Simulation summary

Calculations on C (Fmmm, no. 69) with rev-vdW-DF2 yield a cell length a of 2.467 Å, a unit cell dimension b of 4.269 Å, a length of lattice vector c of 6.675 Å, a ρ of 2.270 g cm⁻³, a mean nearest-neighbour distance of 1.423 Å and an average layer-to-layer distance of 3.337 Å. As measured, it has a = 2.456, b = 4.254, c = 6.696 Å (diffraction, on the paper's own axes). As measured, C (hexagonal (graphite), P63/mmc) has a density of 2.25 g/cm³.

Calculations on WMoO6 (Pm, no. 6) with PBE0@PBE yield a calculated E_gap of 3.64 eV.

Calculations on the (0001) face of hcp Cu (8.2 Å thick layer) with DFT-PBE yield an electron work function of 4.42 eV. Experiment gives Cu (phase not stated) a work function of 4.59 eV (one particular crystal face).

Calculations on SrNi2Ge2 (I4/mmm, no. 139) with WC yield a calculated E_gap of 0.00 eV. In experiments on it, the band gap is 0 eV (ThCr2Si2 type, a metal, no gap).

Calculations on Sr2Ca2SiGe (Pmn21) with PET-MAD-S 1.6 (machine-learned potential) yield an incompressibility of 36 GPa.

Calculations on a neutral Cu interstitial in grattarolaite (Fe3PO7) (R3m) (33-atom cell) with DFT-PBE (remark: not the ground state) yield a cell spin magnetic moment of 44 μ_B and a max. atomic spin moment m_s of 4.029 μ_B.

With DFT-PBE, we obtain for the (110) surface of LiCuO (I4/mmm) (6.0 Å film) a mean nearest-neighbour distance of 1.892 Å, a height difference between the highest and lowest nuclei in the film of 4.053 Å and a separation of the closest pair of atoms of 1.847 Å.

With PBE+D3(BJ), we obtain for a sheet of Pt3S2Se4 (C2/m) (1 layer) a VBM depth below vacuum of 5.80 eV.